| Formula | Space group | System | observed | Method | Remark | Result |
|---|---|---|---|---|---|---|
| Ti4Si3Ge | Fmmm | Zr substituting for Ti (site 2 of 2), 1 in 16 | - | r2SCAN | - | DOS within ~0.4 eV of EF 0.555 states/eV per atom |
| Au | - | - | volume 16.88 Å³/atom (293 K, diffraction) | PBEsol | - | mean atomic volume 17 Å³ per atom |
| ordered Sc0.5In0.5N | #31 | point defect C_N (next to 1 In and 3 Sc), 1 in 16 | - | SevenNet-0 (machine-learned potential) | - | substitution energy 3.4 eV |
| ordered Ge0.5Si0.5O2 | #65 | (010) facet, 9.2 Å film | - | PBE+D3(BJ) | doubtful: it includes the strain energy of another functional's geometry | specific surface energy 1.4 J/m^2 |
| Mn1 Na1 O2 | #13 | point defect V_Mn⁰, 32-atom cell | - | vdW-DF2 | - | total spin moment per cell 1 μ_B; largest atomic spin magnetic moment 3.432 μ_B |
| RuCoSi | P-62m | - | - | LAK | - | DOS within ~0.4 eV of EF 0.580 states/eV per atom; spin polarization near EF -47.95 %; largest atomic spin magnetic moment 1.874 μ_B |
| C1 Si1 | #194 | (10-10) facet, 4.9 Å film | C1 Si1 (phase not stated): ionisation energy 6.46 eV (p-type; sum of electron affinity and band gap) | PBE+rVV10L | - | E_vac − E_VBM 5.8 eV |
| N2 O1 Si1 Zr1 | #9 | - | - | MACE-MPA-0+D3(BJ) (machine-learned potential) | - | E_form -1.8 eV/atom |
| Mo | - | (001) facet, 7.9 Å film | - | LDA | - | DOS within ~0.2 eV of EF 1.408 states/eV per atom |
| La1 Nb1 O8 Si2 | #119 | (100) facet, 6.9 Å film | - | PBE | - | E_vac − E_VBM 7.2 eV |
| WMo2Si6 | C222 | - | - | PBEsol | - | mean atomic volume 13 Å³ per atom |
| InGaAlAs3 | P3m1 | (11-20) surface, 6.2 Å film | - | PBE+D3(BJ) | - | electron affinity (EA) 4.7 eV |
| InBP2 | R3m | (11-20) surface, 7.3 Å film | - | PBEsol | - | calculated band gap 0.5 eV |
| Ni1 Pt1 | #166 | (10-10) facet, 5.4 Å film | - | PBEsol | - | net magnetization 0.6 μ_B/atom |
| Bi5 Sb1 Se1 Te8 | - | 2D sheet | - | PBE+D3(BJ) | - | E_vac − E_VBM 5.2 eV |
| Na4PBr | R-3m | Te substituting for Br, 1 in 4 | - | PBE0 | - | calculated energy gap between occupied and unoccupied states 0.000 eV |
| CeNi2SiGe | I4mm | - | - | SevenNet-l3i5 (machine-learned potential) | - | bulk modulus B 123 GPa |
| NbSSe | P-3m1 | Fe substituting for Nb, 1 in 8 | - | GFN1-xTB (tight binding) | doubtful: it relaxed to a cell whose proportions differ from the given one's by over 8% | DOS within ~0.4 eV of EF 0.859 states/eV per atom |
| H6 Li1 Sr1 Ti1 | #216 | point defect Cd_Li, 1 in 4 | - | revPBE | - | total spin moment per cell 5 μ_B; largest atomic spin magnetic moment 0.662 μ_B |
| Al3 Co6 Ni1 Ta1 Ti1 | #25 | - | - | PBEsol | - | mean separation ⟨d⟩ between nickel and its 12 closest neighbors 2.613 Å |
| tetragonal perovskite SrHfO3 | - | - | SrHfO3 (monoclinic): formation enthalpy -1783.6 kJ/mol, or -3.6972 eV/atom (298 K) | revPBE | - | E_form -3.2 eV/atom |
| C1 Hf2 N3 Ti2 | #166 | - | - | PBE | - | DOS within ~0.4 eV of EF 0.314 states/eV per atom |
| ScGaAl2O6 | R3 | neutral Al vacancy (site 1 of 2), 40-atom cell, from the pure elements | - | SevenNet-l3i5 (machine-learned potential) | - | formation energy E_f 11.0 eV |
| Al2 Pd1 | #225 | point defect N_i⁰, 48-atom cell, Al-rich | - | r2SCAN | doubtful | formation energy E_f 0.7 eV |